Computed values

* La-Pt compound LaPt5 in P6/mmm, +1.5% (0001) biaxial strain: PBEsol atomic volume 18.7 A^3/atom [observed: unstrained LaPt5 (P6/mmm): volume 18.42 Å³/atom (diffraction)]